Task: estimate the r²SCAN result for the (010) surface of SnS in Pnma (4.0 Å film).
Answer: calculated band gap 1.47 eV
Experimentally, bulk SnS (orthorhombic (GeS-type, Pnma)) has a band gap of 1.16 eV (single crystal, 20 K, x-polarised optical absorption).

Task: estimate the HSE result for PbS (lead sulfide) in P6_3mc, #186.
Answer: calculated band gap 0.94 eV
In the lab, PbS (NaCl type, Fm-3m) shows a band gap of 0.42 eV (300 K, direct).

Q: What does HSE06@PBE give for 3R-WS2 in R3m?
A: The calculated band gap is 1.35 eV.
When it is measured, the optical gap is 2.07 eV (3R).

Q: What does r²SCAN give for ordered Hf0.5Ti0.5S0.5Se1.5 in C2/m, #12 (remark: doubtful: the gap is so narrow that the bands may be crossed or inverted)?
A: The calculated band gap is 0.03 eV.

Q: What does HSE06@PBE give for K4AgAuAs2 in C2/m, #12?
A: The calculated band gap is 1.66 eV.

Q: What does HSE06@PBE give for a (10-11)-oriented CaZn2As2 surface in P-3m1, #164 (film thickness 12.9 Å)?
A: The calculated band gap is 1.46 eV.

Task: estimate the GGA-PBE result for YLuTa2O8 in P2, #3.
Answer: calculated band gap 4.29 eV

Q: What does HSE give for a sheet of Sb2Te3 in R-3m (2 layers)?
A: The calculated band gap is 0.60 eV.
When bulk Sb2Te3 (rhombohedral tetradymite-type, R-3m) is measured, the band gap is 0.26 eV (4.2 K, tunnelling spectroscopy).